r²SCAN predicts that Sr2MnWO6 (No. 15) has a largest atomic moment of 4.11 μB, a magnetisation of 0.00 T and a lead of parallel spins over the best other order of -18.1 meV per magnetic atom. Experiment gives Sr2MnWO6 (P21/c) an ordered moment of 4.54 μB (for Mn, 2.4 K, neutron powder diffraction). r²SCAN gives NdMn4Al8 (No. 139) (remark: 4f moments left out) a largest atomic moment of 2.86 μB, a magnetisation of 0.00 T, a size of the spin polarisation at Fermi level of 0.0 % and a lead of parallel spins over the best other order of -8 meV per magnetic atom.